ScOH in Fddd, in the InOH lattice by DFT-HSE06 => calculated band gap Eg 3.1 eV
Cs2SnGeBr6 in P4/mmm by DFT-PBEsol => a-axis length 5.640 angstrom, lattice constant c 22.46 angstrom, mass density 4.353 g cm⁻³, average distance from each atom to its closest neighbor 3.015 angstrom, shortest Sn nearest-neighbour distance 2.820 angstrom, d_max from Sn to its first coordination shell 2.898 angstrom
CoB in Pnma, at a pressure of 2.5 GPa by DFT-r2SCAN => a-axis length 5.100 angstrom, unit cell dimension b 3.037 angstrom, lattice constant c 3.878 angstrom, mass density 7.711 g cm⁻³, average distance from each atom to its closest neighbor 1.947 angstrom, shortest Co nearest-neighbour distance 2.061 angstrom [expt.: CoB (Pnma): a = 5.247, b = 3.045, c = 3.954 Å (Guinier powder XRD, on the paper's own axes); CoB (orthorhombic, Pnma) at ambient pressure: density 7.25 g/cm³]
LiCuH2 in P6_3/mmc by MACE-MPA-0 (machine-learned potential) => min. optical phonon freq. at Γ (imag. as negative) -500.1 cm-1
AlSn in P6_3/mmc by DFT (LDA) => electronic DOS in a window of about ±0.2 eV centered on the Fermi energy 0.440 states/eV per atom, mean carrier speed at the Fermi energy 10.90 10⁵ m/s
Sb2FeNiS2 in Pm, in the Nb2FeNiS2 lattice by DFT-PBE (remark: doubtful) => average distance from each atom to its closest neighbor 2.188 angstrom, avg. NN distance at the Sb site (8 neighbors) 2.770 angstrom
hexagonal BN by DFT (LDA) => average electron effective mass 0.51 mₑ
Ca2TiPtO6 in C2/m, ε_biax = -0.5% in the (010) plane by DFT-PBEsol => volume 11 Å³ per atom